Calculated properties

yttrium lutetium scandium oxide Y2LuScO6 (R3) | DFT-r2SCAN | cell length a 5.658 Å | c lattice constant 15.84 Å | mass density 5.602 g/cc | nearest-neighbor distance averaged over all atoms 2.158 Å | average distance from Y to its 6 nearest neighbors 2.292 Å
scandium aluminum nitride ScAl7N8 (Cm) | DFT-PBEsol | cell length a 9.999 Å | lattice parameter b 6.346 Å | c lattice constant 5.491 Å | ∠(a, c) of the conventional cell 90.06 °
Ni3Sn-type MoRh3 | DFT-PBE | cell length a 5.498 Å | c lattice constant 4.367 Å | mass density 11.76 g/cc | nearest-neighbor distance averaged over all atoms 2.698 Å | minimum interatomic distance 2.698 Å; vs observed: a = 5.456, c = 4.35 Å
barium zirconium niobium oxide Ba2ZrNbO6 (P4/mmm) | DFT-PBE | cell length a 4.171 Å | c lattice constant 8.365 Å